Simulation summary

Formula	Space group	System	measured	Method	Remark	Result
Si₆CSn₄Ge	P1	-	-	PBEsol	-	formation enthalpy 0.24 eV per atom
ZnTe	R3m	-	ZnTe (zincblende): static permittivity 10.1 (unclamped)	r2SCAN	-	ε(0) 10.2
Ag₂SrS₂	P-3m1	-	-	PBEsol	without LO-TO splitting	maximum zone-center phonon frequency (no LO-TO splitting) 260 1/cm
ZrSr₆O₈	Fm-3m	+4.5% strain applied along the [111] axis	-	PBEsol	without LO-TO splitting	maximum zone-center phonon frequency (no LO-TO splitting) 556 1/cm
GaSb	-	-2% equibiaxial strain in (001)	unstrained GaSb (zincblende, F-43m): band gap 0.7 eV (300 K)	M06-SX	-	calculated band-gap energy 1.10 eV
AlAgTe₂O₈	C2/m	-	-	PBEsol	-	Debye temperature (elastic) 270.6 K; hole effective mass (harmonic mean over directions) 2.678 m0
CoTiSi	P-62m	[11-20] axis strained by +2.4%, remaining dimensions unchanged	-	rev-vdW-DF2	-	density of states N(E) averaged over approximately EF ± 0.2 eV 0.760 states/eV per atom
AlNa₂I₃	Immm	-	-	SCAN	-	formation enthalpy -1.06 eV per atom
CaAl2S4	R-3m	-	-	MACE-MPA-0+D3(BJ) (machine-learned potential)	-	formation enthalpy -1.41 eV per atom
VCsS₂	C2/c	-	-	HSE06	doubtful: the run may have ended in a false, metastable or unconverged electronic or spin state	net spin moment 0.19 μB per atom
ordered Pd₂Ge₀.₅Si₀.₅	P4/mmm	-	-	r2SCAN	-	density of states N(E) averaged over approximately EF ± 0.2 eV 0.318 states/eV per atom; polarization-averaged intraband plasma energy 6.837 eV; unscreened plasma energy in the basal plane 5.766 eV; bare c-axis plasma frequency ωp,c 8.588 eV; bulk resistivity × MFP, directional mean 10.97 10⁻¹⁶ Ω m²; bulk resistivity × MFP, basal plane 15.62 10⁻¹⁶ Ω m²
BiAgSrBa	F-43m	under 6 GPa pressure	-	GAM	without LO-TO splitting	maximum zone-center phonon frequency (no LO-TO splitting) 123 1/cm
ilmenite-type MgGeO₃	R-3	-	MgGeO3 (Pbca): optical gap 5.68 eV (polycrystal, 295 K, diffuse reflectance)	PBEsol	-	calculated band-gap energy 3.92 eV
SnSi2Ge3	Imm2	-	-	PET-OMAD-S (machine-learned potential)	-	Debye temperature (elastic) 314.2 K
In2Al3As4Sb	R3m	-	-	SevenNet-l3i5 (machine-learned potential)	-	bulk elastic modulus 55 GPa
SnNiFe₂	F-43m	-	-	RPA@PBEsol	doubtful: it includes the strain energy of another functional's geometry	formation enthalpy -0.08 eV per atom